{"compound": "Ta3NbC3Si", "space_group": "Immm", "system": "neutral vacancy on the Si sublattice, 32-atom cell, from the pure elements", "method": "PBE", "ΔEf [eV]": -3.1}
{"compound": "In2GaAl2As5(11-20) slab", "space_group": "R3m", "system": "6.2 Å film", "method": "PBE+D3(BJ)", "remark": "doubtful: it includes the strain energy of another functional's geometry", "γ_surf [J/m^2]": 0.8}
{"compound": "hexagonal GaTe", "space_group": "P63/mmc", "system": "sheet, 1 layer", "experiment": "GaTe (C2/m): ionisation energy 4.95 eV", "method": "LDA", "ionization energy [eV]": 5.5}
{"compound": "beta-NaFeO2-type MgSiN2(0 1 0) slab", "system": "9.7 Å film", "method": "PBE0@PBE", "electron affinity [eV]": 1.9}
{"compound": "WCo(11-20) slab", "space_group": "P-6m2", "system": "6.7 Å film", "method": "PBE", "magnetic moment [μB/atom]": 0.4}
{"compound": "Ga5AlAs4Sb2", "space_group": "P1", "system": "Ge at the Ga position (site 3 of 5), 1 in 10", "method": "PET-OMat-S+D3(BJ) (machine-learned potential)", "energy of substitution [eV]": 0.7}
{"compound": "CsNaF2", "space_group": "R-3m", "system": "(11-20) surface, 3.8 Å film", "method": "PBE", "mean NN distance [Å]": 2.356, "film thickness (nucleus to nucleus) [Å]": 2.606, "shortest interatomic distance d_min [Å]": 2.215}
{"compound": "V2WC3", "space_group": "P-62c", "system": "(10-10) surface, 4.3 Å film", "method": "r2SCAN", "remark": "doubtful: it includes the strain energy of another functional's geometry", "γ_surf [J/m^2]": 3.3}
{"compound": "In3Sn", "space_group": "I4/mmm", "method": "r2SCAN", "remark": "doubtful: it includes the strain energy of another functional's geometry", "heat of formation [eV/atom]": 0.1}
{"compound": "hexagonal ZnTe(10-10) slab", "space_group": "P6_3mc", "system": "14.8 Å film", "experiment": "ZnTe (P63mc): band gap 2.3 eV (nanostructure, micro-photoluminescence of single nanowires at room temperature)", "method": "HSE06@PBE", "computed band gap Eg [eV]": 2.5}
{"compound": "PtTe2", "space_group": "P-3m1", "system": "neutral O interstitial, 27-atom cell", "method": "r2SCAN+D3(BJ)", "max. displacement of host atoms [Å]": 0.319}
{"compound": "PdNiIn3(11-20) slab", "space_group": "P3m1", "system": "4.4 Å film", "method": "PET-OMat-S (machine-learned potential)", "γ_surf [J/m^2]": 0.8}
{"compound": "wurtzite InN(11-20) slab", "space_group": "P6_3mc", "system": "5.4 Å film", "method": "PBE", "mean NN distance [Å]": 2.115, "film thickness (nucleus to nucleus) [Å]": 3.681, "shortest interatomic distance d_min [Å]": 2.087}
{"compound": "Th3B2C3(1 1 0) slab", "space_group": "P2/m", "system": "5.2 Å film", "method": "PBEsol", "density of states within about 0.2 eV of the Fermi energy [states/eV per atom]": 0.330}
{"compound": "CsSb2Se4", "space_group": "P-1", "method": "PBEsol", "lattice constant a [Å]": 6.464, "length of lattice vector b [Å]": 7.088, "cell parameter along the c axis [Å]": 9.670}
{"compound": "NbS(11-20) slab", "space_group": "P-6m2", "system": "8.2 Å film", "method": "optB88-vdW", "density of states within about 0.2 eV of the Fermi energy [states/eV per atom]": 0.896}
{"compound": "Zr2CN(10-10) slab", "space_group": "R-3m", "system": "5.7 Å film", "method": "PBE", "remark": "doubtful: it includes the strain energy of another functional's geometry", "γ_surf [J/m^2]": 3.3}
{"compound": "ordered Hf0.25Zr0.75O2", "space_group": "P1", "method": "PBEsol", "remark": "doubtful", "directional harmonic mean hole mass ⟨1/mh*⟩⁻¹ [m_e]": 2.646}
{"compound": "ordered Hf0.5Zr0.5O2", "space_group": "Pban", "method": "LDA", "remark": "doubtful: it includes the strain energy of another functional's geometry", "heat of formation [eV/atom]": -3.9}
{"compound": "Sn3PtSe4S4", "space_group": "C2/m", "method": "r2SCAN", "remark": "doubtful: it includes the strain energy of another functional's geometry", "heat of formation [eV/atom]": -0.5}
{"compound": "TiCrTe4", "space_group": "C2/m", "system": "two-dimensional (2D) nanosheet, 2 layers", "method": "rev-vdW-DF2", "density of states within about 0.2 eV of the Fermi energy [states/eV per atom]": 0.411, "maximum local spin moment [μ_B]": 2.645}
{"compound": "α-V2O5", "experiment": "volume 12.65 Å³/atom (diffraction)", "method": "PBE+D3(BJ)", "average volume per atom [Å³ per atom]": 13}
{"compound": "anatase-type ZrO2(0 0 1) slab", "system": "10.8 Å film", "experiment": "ZrO2 (phase not stated): mean surface energy 0.6 J/m²", "method": "SevenNet-0+D3(BJ) (machine-learned potential)", "γ_surf [J/m^2]": 1.3}
{"compound": "ordered AlP0.75As0.25", "space_group": "R3m", "method": "PBE+D3(BJ)", "remark": "doubtful: it includes the strain energy of another functional's geometry", "heat of formation [eV/atom]": -0.5}
{"compound": "BaHfSbBi", "space_group": "R3m", "method": "PBE", "density of states within about 0.4 eV of the Fermi energy [states/eV per atom]": 0.298}
{"compound": "ordered Sn0.375Si0.125Ge0.5", "space_group": "P-43m", "system": "Sb at the Sn position, 1 in 12", "method": "LDA", "energy of substitution [eV]": 0.7}
{"compound": "Ni3Zn2O8", "space_group": "P6_3mc", "system": "neutral vacancy on the Zn sublattice (4-fold site), 26-atom cell, from the pure elements", "method": "WC", "remark": "doubtful: it includes the strain energy of another functional's geometry", "ΔEf [eV]": 4.8}
{"compound": "Ti6CN5(0 1 0) slab", "space_group": "C2/m", "system": "4.5 Å film", "method": "r2SCAN", "density of states within about 0.2 eV of the Fermi energy [states/eV per atom]": 0.406}
{"compound": "Au2InGa2", "space_group": "P6_3/mmc", "method": "AM05", "density of states within about 0.4 eV of the Fermi energy [states/eV per atom]": 0.342}
{"compound": "ordered Si0.25Ge0.75O2", "space_group": "C2", "system": "neutral vacancy on the O sublattice (site 3 of 4), 24-atom cell, from the pure elements", "method": "r2SCAN", "ΔEf [eV]": 3.3}
{"compound": "SnSSe", "space_group": "P6_3mc", "system": "two-dimensional (2D) nanosheet, 4 layers", "method": "LDA", "remark": "doubtful", "ionization energy [eV]": 6.5}
{"compound": "ordered MoS1.5Te0.5", "space_group": "Cm", "system": "two-dimensional (2D) nanosheet, 1 layer", "method": "GLLB-SC", "average electron effective mass [m_e]": 0.48}